With DFT-PBEsol, we obtain for HfO4V (P-4m2, No. 115) an enthalpy of formation of -2.87 eV/atom.
Calculations on a sheet of NbTe4W (+2% biaxial strain in its plane) with DFT (LDA) yield a DOS within ~0.2 eV of E_F of 0.534 states/eV per atom.
Calculations on PbTiO3 (Amm2) (-3% biaxial strain in the (100) plane, other dimensions held) with optB88-vdW yield a calculated minimum direct band gap of 2.280 eV.
With DFT-PBEsol, we obtain for In2PAs (P-4m2) (remark: doubtful: the gap is so narrow that the bands may be crossed or inverted) a calculated bandgap energy of 0.09 eV.
With SevenNet-0 (machine-learned potential), we obtain for NbO6PbTi2 (R32, No. 155) an average volume per atom of 11.8 Å³/atom.
With hybrid DFT (HSE06), we obtain for Al2As2InSb (Imm2, No. 44) (-3% uniaxial strain along [001]) a calculated bandgap energy of 1.18 eV.
With SevenNet-l3i5 (machine-learned potential), we obtain for HfO3Sr (R3m, No. 160) (at 5 GPa) (remark: doubtful; without LO-TO splitting) a maximum zone-center phonon frequency (no LO-TO splitting) of 599 1/cm.
When unstrained Bi (R-3m) is measured, the volume is 34.99 Å³/atom (4 K, diffraction). With PET-OMat-S (machine-learned potential), we obtain for rhombohedral Bi (-1% biaxial strain in the (0001) plane) an average volume per atom of 36.3 Å³/atom.
Calculations on a sheet of Bi2Sb2Te3Se3 with DFT-PBE yield a CBM depth below vacuum of 4.86 eV.
With DFT-PBEsol, we obtain for scheelite-type O4TcTl a Debye temperature from elastic constants of 155.9 K.
Calculations on SeTe7Zr4 (P3m1, No. 156) with rev-vdW-DF2 yield an enthalpy of formation of -0.84 eV/atom.
With DFT-PBE, we obtain for HgSeTe7Zn7 (Pm, No. 6) (-1% uniaxial strain along [001]) a calculated minimum direct band gap of 0.491 eV.
With DFT-PBE, we obtain for CrGe2LaMn (I-4m2, No. 119) (remark: not the ground state) a ρ of 6.889 g/cc, an average nearest-neighbour interatomic distance of 2.627 Å, a unit-cell parameter a of 4.137 Å, a c of 11.02 Å and a mean distance d_avg of the 4 nearest atoms from the Cr site of 2.473 Å.
With DFT-PBE, we obtain for AlNi (R-3m, No. 166) (+1.6% biaxial strain in the (0001) plane, other dimensions held) a lowest Γ-point phonon frequency excluding acoustic modes (imaginary reported as negative) of 186.9 1/cm.
Experiment gives B4V3 (Immm) a = 2.986, b = 3.03, c = 13.18 Å (diffraction, on the paper's own axes). Experiment gives unstrained B4V3 (Immm) a density of 5.5 g/cm³ (specific gravity). With DFT-PBEsol, we obtain for B4V3 (Immm, No. 71) (-0.8% biaxial strain in the (001) plane) a unit-cell parameter a of 2.942 Å, a unit-cell edge length b of 2.991 Å, a c of 13.19 Å, a ρ of 5.614 g/cc, an average nearest-neighbour interatomic distance of 1.945 Å and a min. B–1NN distance of 1.727 Å.
With WC, we obtain for CoPdSi4Ti2 (Pm, No. 6) (remark: doubtful: it includes the strain energy of another functional's geometry) an enthalpy of formation of -0.52 eV/atom.
Calculations on GaInN2 (Pmc2_1, No. 26) (+1.5% uniaxial strain along [010]) with GFN1-xTB (tight binding) yield a lowest Γ-point phonon frequency excluding acoustic modes (imaginary reported as negative) of 68.61 1/cm.
With DFT-PBE, we obtain for ferroelectric LiTaO3 (R3c) (+2.4% biaxial strain in the (0001) plane) (remark: doubtful) an electron effective mass m* of 1.01 mₑ.
Calculations on Au6CSi2 (P-62m, No. 189) (at 8 GPa) with DFT-PBEsol yield a DOS within ~0.2 eV of E_F of 0.392 states/eV per atom.
Calculations on CGe2O6 (C2, No. 5) (+4.5% shear strain between [010] and [100]) with DFT-PBEsol yield a harmonic mean of the directional hole effective masses of 3.561 mₑ, a strain-induced change in total energy of 2.390 meV/atom and a τ of 1.554 GPa.
With PBE+U, we obtain for Rb2NaGdF6 (I4/m) a unit-cell parameter a of 6.382 Å and a c of 9.170 Å.
Calculations on WGeSi (Cm) (-3% uniaxial strain along [010]) with DFT (r2SCAN) yield an average volume per atom of 14.0 Å³/atom.
With DFT-PBEsol, we obtain for Al4Cu2W3 (C222, No. 21) a calculated bandgap energy of 0.00 eV.
With AM05, we obtain for GePd4Ti (P-6m2, No. 187) (at 9 GPa) a DOS within ~0.2 eV of E_F of 0.698 states/eV per atom.